3R-MoSe$_{2}$, ε_[0001] = +1%, uniaxial by HSE06+D3 → calculated min. direct gap 2.045 eV, hole eff. mass (directional harmonic avg.) 0.911 m_e [observed: MoSe2 (phase not stated): hole mass = 0.75 m_e (monolayer, spin-resolved, heavier of two spin-split valence bands); unstrained MoSe2 (2H, P63/mmc): smallest direct gap = 1.69 eV (single crystal, 77 K, A exciton series limit, E perpendicular to c, exciton absorption series)]
Zn$_{4}$P$_{6}$N$_{12}$O (I$\bar{4}$3m) by DFT-r2SCAN → calculated min. direct gap 3.551 eV
Na$_{5}$HF$_{4}$ (C2/m), -0.5% (010) biaxial strain by DFT-HSE06 → calculated min. direct gap 6.787 eV, energy relative to the unstrained structure 0.267 meV/atom, mean in-plane stress (negative in compression) -0.454 GPa
chalcopyrite MgSiAs$_{2}$ (I$\bar{4}$2d), (100) in-plane biaxial strain of -4.5%, no out-of-plane cell relaxation by r²SCAN0 → calculated min. direct gap 2.353 eV, median optical transition energy E$_{med}$ 6.040 eV [observed: unstrained MgSiAs2 (I-42d): band gap = 1.83 eV]